Computed values

* NaNbSe2 (No. 194), at 600 K: r²SCAN a-axis lattice thermal conductivity 5.8 W/(m K), b-axis lattice thermal conductivity 5.8 W/(m K), lattice thermal conductivity along the c axis 1.9 W/(m K)
* MgTa2O6 (magnesium ditantalate) (No. 150), conduction-band electrons: HSE06 with spin–orbit coupling thermoelectric power (TEP) at 600 K with doping of 1e+18 per cubic centimetre -720 μV/K, thermoelectric power (TEP) at 600 K with doping of 1e+19 per cubic centimetre -522 μV/K, thermoelectric power (TEP) at 600 K with doping of 1e+20 per cubic centimetre -324 μV/K, thermoelectric power (TEP) at 600 K with doping of 1e+21 per cubic centimetre -135 μV/K
* conichalcite calcium copper arsenate hydroxide, at 600 K: r²SCAN phonon frequency at 50% of cumulative κ_lat (grain size 100 nm) 64 cm^-1, phonon frequency at 90% of cumulative κ_lat (grain size 100 nm) 156 cm^-1
* rock-salt LaSb (Fm-3m), electrons: r²SCAN with spin–orbit coupling (remark: The undoped crystal's own electrons and holes change the coefficient by 10 μV/K or more up to 10²⁰ per cm³ at 300 K, up to 10²⁰ at 600 K and up to 10²⁰ at 900 K, and the second set's often at heavier doping and lower temperature too. Those values hang on the overlap, and on giving electrons and holes the same relaxation time. r2SCAN can close a real gap. HSE06 gives these bands no gap) thermoelectric power (TEP) at 600 K with doping of 1e+18 per cubic centimetre -24 μV/K, thermoelectric power (TEP) at 600 K with doping of 1e+19 per cubic centimetre -25 μV/K, thermoelectric power (TEP) at 600 K with doping of 1e+20 per cubic centimetre -34 μV/K, thermoelectric power (TEP) at 600 K with doping of 1e+21 per cubic centimetre -42 μV/K
* olivine-type Mg2SiS4 (No. 62), at 300 K: r²SCAN phonon frequency at 50% of cumulative κ_lat (grain size 100 nm) 83 cm^-1, phonon frequency at 90% of cumulative κ_lat (grain size 100 nm) 199 cm^-1
* La2SnO2S3 (No. 62): HSE optical permittivity ε_opt 5.43, index of refraction (n) 2.33, birefringence magnitude 0.117, sub-gap reflectivity R 0.160, electronic polarizability αe 23.7 Å³ per formula unit
* TbWB4 (No. 55): r²SCAN 1D u_rms(Tb) at 298 K 0.051 Å, 1D u_rms(W) at 298 K 0.041 Å, 1D u_rms(B) at 298 K 0.060 Å
* MgSn(BO3)2 (R-3), holes: r²SCAN with spin–orbit coupling maximum PF/τ at room temperature 40 ×10¹⁰ W/(m K² s), maximum PF/τ at 600 K 57 ×10¹⁰ W/(m K² s), maximum PF/τ at 900 K 61 ×10¹⁰ W/(m K² s)
* Sr5V3O13 (No. 176): r²SCAN ΔHf -3.03 eV/atom
* Sb2Te2S (No. 166), valence-band holes: r²SCAN with spin–orbit coupling (remark: The undoped crystal's own electrons and holes change the coefficient by 10 μV/K or more up to 10¹⁸ per cm³ at 300 K, up to 10¹⁹ at 600 K and up to 10¹⁹ at 900 K, and the second set's often at heavier doping and lower temperature too. Those values hang on the gap, and on giving electrons and holes the same relaxation time. r2SCAN usually makes a gap too narrow. HSE06 gives these bands a gap of 0.15 eV) thermoelectric power (TEP) at 900 K with doping of 1e+18 per cubic centimetre 22 μV/K, thermoelectric power (TEP) at 900 K with doping of 1e+19 per cubic centimetre 175 μV/K, thermoelectric power (TEP) at 900 K with doping of 1e+20 per cubic centimetre 245 μV/K, thermoelectric power (TEP) at 900 K with doping of 1e+21 per cubic centimetre 120 μV/K
* Li3As (trilithium arsenide) (No. 194), valence-band holes: HSE06 with spin–orbit coupling maximum PF/τ at room temperature 6.8 ×10¹⁰ W/(m K² s), maximum PF/τ at 600 K 23 ×10¹⁰ W/(m K² s), maximum PF/τ at 900 K 44 ×10¹⁰ W/(m K² s)
* BaBiO(AsO4) (No. 2): r²SCAN gravimetric heat capacity at constant volume (298 K) 0.314 J/(g K)
* CaMgP2O7 (calcium magnesium diphosphate) (No. 2): r²SCAN ΔHf -2.89 eV/atom
* PdSe2 (palladium diselenide) (No. 14), at 300 K: r²SCAN+rVV10 phononic part of the thermal conductivity 11 W/(m K), isotopically pure lattice thermal conductivity 11 W/(m K), lattice thermal conductivity at a grain size of 100 nm 6.5 W/(m K), lattice thermal diffusivity αL 6.2 mm²/s, isochoric volumetric heat capacity 1.78 MJ/(m³ K), heat-capacity-weighted relative anharmonic linewidth (% of phonon frequency) 0.77 [experiment: PdSe2 (Pbca): thermal conductivity 25.35 W/(m K) (nanostructure, 7.2 nm, in the basal plane, 295 K, micro-Raman thermometry)]
* Cu7Ge (Fm-3m): r²SCAN (remark: without LO-TO splitting) maximum zone-center phonon frequency (no LO-TO splitting) 247 cm^-1
* CaGe(PO4)2 (No. 15), conduction-band electrons: HSE06 with spin–orbit coupling maximum PF/τ at room temperature 5.7 ×10¹⁰ W/(m K² s), maximum PF/τ at 600 K 17 ×10¹⁰ W/(m K² s), maximum PF/τ at 900 K 28 ×10¹⁰ W/(m K² s)
* La5V2O12 (No. 5): r²SCAN+U V–O nearest-neighbor distance 1.73 Å, La–O nearest-neighbor distance 2.41 Å
* SrSn3O4 (P-62c): r²SCAN refractive index for light polarized perpendicular to the c axis 2.371, n (E ∥ c) 2.464
* Rb2PtH4 (No. 136): r²SCAN static dielectric constant κ 5.4
* ScCuSi (P-62m), electrons: r²SCAN with spin–orbit coupling (remark: The undoped crystal's own electrons and holes change the coefficient by 10 μV/K or more up to 10²¹ per cm³ at 300 K, up to 10²¹ at 600 K and up to 10²¹ at 900 K, and the second set's often at heavier doping and lower temperature too. Those values hang on the overlap, and on giving electrons and holes the same relaxation time. r2SCAN can close a real gap. HSE06 gives these bands no gap) thermoelectric power (TEP) at room temperature with doping of 1e+18 per cubic centimetre -8 μV/K, thermoelectric power (TEP) at room temperature with doping of 1e+19 per cubic centimetre -8 μV/K, thermoelectric power (TEP) at room temperature with doping of 1e+20 per cubic centimetre -8 μV/K, thermoelectric power (TEP) at room temperature with doping of 1e+21 per cubic centimetre -3 μV/K
* Zn3As2O6 (zinc orthoarsenite) (No. 55): r²SCAN (remark: without LO-TO splitting) maximum zone-center phonon frequency (no LO-TO splitting) 801 cm^-1
* ZnInGaTeSe3 (No. 1), conduction-band electrons: HSE06 with spin–orbit coupling thermoelectric power (TEP) at 900 K with doping of 1e+18 per cubic centimetre -432 μV/K, thermoelectric power (TEP) at 900 K with doping of 1e+19 per cubic centimetre -245 μV/K, thermoelectric power (TEP) at 900 K with doping of 1e+20 per cubic centimetre -119 μV/K
* KYP2O7 (potassium yttrium diphosphate) (No. 14): r²SCAN vibrational Helmholtz free energy at 50 K 86 meV atom⁻¹, vibrational Helmholtz free energy at 100 K 83 meV atom⁻¹, vibrational Helmholtz free energy at 200 K 72 meV atom⁻¹, vibrational Helmholtz free energy at 298 K 55 meV atom⁻¹, vibrational Helmholtz free energy at 600 K -31 meV atom⁻¹, vibrational Helmholtz free energy at 1000 K -197 meV atom⁻¹
* Ca2ZnAs2 (Cmc21): r²SCAN longitudinal piezoelectric e constant maximised over direction 0.86 C m⁻², max. longitudinal piezo coefficient d 21.4 pC/N, max. shear d coefficient 29.8 pC/N, absolute value of the hydrostatic piezoelectric modulus dh 5.8 pC/N, highest longitudinal piezoelectric coefficient g 122 mV m/N, maximum thickness-mode electromechanical coupling coefficient k_t² 7.1 %